Mo4Sc3 [I4/mmm, No. 139]; PET-OMAD-S (machine-learned potential); V/N 18.2 A^3/atom
Co2HfP2 [P-3m1, No. 164]; DFT (PBEsol); average DOS within approximately ±0.4 eV of the Fermi level 0.699 states/eV per atom
scheelite-type CaMoO4 [I41/a]; HSE06 hybrid DFT; computed minimum direct band gap 4.827 eV [measured: band gap 4.76 eV (single crystal, optical absorption edge)]
CaBa2S3(100) [Immm, No. 71], thickness t = 8.6 Å; SCAN (remark: doubtful: it includes the strain energy of another functional's geometry); specific surface energy 0.77 J/m2
ScY4La4(100) [I4/mmm, No. 139], thickness t = 10.6 Å; PBEsol+SOC; specific surface energy 1.08 J/m2
Au2Nb3 [I4/mmm, No. 139], substitutional Ga impurity at the Au site (Ga_Au), substitution level 1/10; N12-SX; average DOS within approximately ±0.4 eV of the Fermi level 0.426 states/eV per atom
Co2TaB4(001) [Immm, No. 71], thickness t = 18.5 Å; DFT-LDA; average DOS within approximately ±0.2 eV of the Fermi level 0.419 states/eV per atom
Zn4Cd4S5Te3 [P3m1, No. 156], neutral vacancy on the Te sublattice (V_Te) (next to 4 Zn), vs. pure elements, 48 atoms/cell; vdW-DF2 (remark: doubtful: it includes the strain energy of another functional's geometry); energy of formation 1.48 eV